At the r2SCAN level, rhombohedral Nb8Rh (space group R-3, #148) shows a V/N of 17 Å^3/atom.

According to r2SCAN+rVV10, monoclinic CsCuHfTe3 (space group P2_1/m, #11) has a V/N of 33 Å^3/atom.

According to r2SCAN, LaPd2O4 (space group I41/a) has a V/N of 13 Å^3/atom.

According to r2SCAN, hexagonal Ag3BaTe3 (space group P6_3/m, #176) has a V/N of 34 Å^3/atom.

According to r2SCAN, HP-Bi2O3 (space group P31c) has a V/N of 16 Å^3/atom. In the lab, Bi2O3 (P-421c) shows a volume of 16.88 Å³/atom (diffraction).

At the r2SCAN level, monoclinic O5PaTa (space group C2/c, #15) shows a V/N of 14 Å^3/atom.

At the PBEsol level, tetragonal Hf2Sb5ZnZr8 (space group I422, #97) shows a V/N of 21 Å^3/atom.

According to r2SCAN, cubic Ca3O4Sr (space group Pm-3m, #221) has a V/N of 15 Å^3/atom.

At the r2SCANh level, monoclinic Bi7Lu8O32Si (space group C2, #5) shows a V/N of 12 Å^3/atom.

At the r2SCAN level, hexagonal Al3C4Zr2 (space group P6_3/mmc, #194) shows a V/N of 12 Å^3/atom.

According to r2SCAN+rVV10, triclinic As7F48N8O16Pt (space group P-1, #2) has a V/N of 12 Å^3/atom.

At the r2SCAN+rVV10 level, BaZrTeO6 (space group P-31c) shows a V/N of 16 Å^3/atom.

According to r2SCAN, rhombohedral C2HfMo (space group R3m, #160) has a V/N of 11 Å^3/atom.

According to r2SCAN, orthorhombic CuFeIrS4 (space group Imma, #74) has a V/N of 16 Å^3/atom.

At the r2SCAN level, trigonal CuLiPd (space group P3m1, #156) shows a V/N of 13 Å^3/atom.

According to LDA, monoclinic AlCa2Pd2 (space group C2/c, #15) has a V/N of 20 Å^3/atom.

According to HSE06, hexagonal AuO2Sc (space group P6_3/mmc, #194) has a V/N of 14 Å^3/atom.

At the r2SCAN level, hexagonal GePdSc (space group P-62m, #189) shows a V/N of 17 Å^3/atom.

At the r2SCAN level, cubic Mg2Pt (space group Fd-3m, #227) shows a V/N of 18 Å^3/atom.

According to r2SCAN, cubic LaPtSi (space group P2_13, #198) has a V/N of 22 Å^3/atom.

According to r2SCAN+rVV10, RuGa31Sb8As24 (space group Cm) has a V/N of 24 Å^3/atom.

According to r2SCAN, orthorhombic HfSiW (space group Pnma, #62) has a V/N of 16 Å^3/atom.

At the r2SCAN level, monoclinic O8Sr2Zr3 (space group C2/m, #12) shows a V/N of 15 Å^3/atom.

At the r2SCAN level, α-NbO2 (space group I41/a) shows a V/N of 12 Å^3/atom. When NbO2 (I41/a) is measured, the volume is 11.72 Å³/atom (diffraction).